Ga3P2Sb (#8) was studied in HSE06 hybrid DFT, where its mean atomic volume equals 23.0 A^3/atom.
Within DFT (PBEsol), zinc-blende InSb (biaxial ε_∥ = +3%, (001) plane) is found to have a mean atomic volume of 35.5 A^3/atom. When unstrained InSb (F-43m) is measured, the volume is 34.12 Å³/atom (diffraction).
CsBe4P3 (P4/mmm) was studied in DFT-LDA, where its mean atomic volume equals 15.9 A^3/atom.
HfSe (#194) was studied in DFT (PBEsol), where its mean atomic volume equals 18.7 A^3/atom.
Na2InYIBr5 (#1) was studied in r2SCAN meta-GGA, where its mean atomic volume equals 34.6 A^3/atom.
Within HSE06 hybrid DFT, Hg4Se3Te (#166) is found to have a mean atomic volume of 24.6 A^3/atom.
Within DFT (PBEsol), Sn2Pb3Se2Te3 (#160) is found to have a mean atomic volume of 30.4 A^3/atom.
Hf2GaC (#194) was studied in optB88-vdW, where its mean atomic volume equals 16.4 A^3/atom.
Mg2AlNbO6 (#87) was studied in r2SCAN meta-GGA, where its mean atomic volume equals 10.3 A^3/atom.
Within PET-OMAD-S (machine-learned potential), InB3Sb4 (#160) (at 10 gigapascals) is found to have a mean atomic volume of 18.9 A^3/atom.
Within r2SCAN meta-GGA, InGaAsSb (#99) (biaxial ε_∥ = +0.75%, (001) plane) is found to have a mean atomic volume of 26.3 A^3/atom.
Within EAM (force field), Ta2W4Mo (#166) (+0.8% uniaxial deformation along [0001]) is found to have a mean atomic volume of 16.4 A^3/atom.
Within DFT (PBEsol), Er2CuAu (#225) is found to have a mean atomic volume of 21.0 A^3/atom.
Sr4GeTeI2 (#10) (-3% uniaxial deformation along [100]) was studied in PBEsol+D3(BJ), where its mean atomic volume equals 34.5 A^3/atom.
Within r2SCAN meta-GGA, SrAg2 (#12) is found to have a mean atomic volume of 25.5 A^3/atom. When SrAg2 (Imma) is measured, the volume is 25.57 Å³/atom (diffraction).
Sn3SeTe2 (#12) was studied in HSE06 hybrid DFT, where its mean atomic volume equals 30.3 A^3/atom.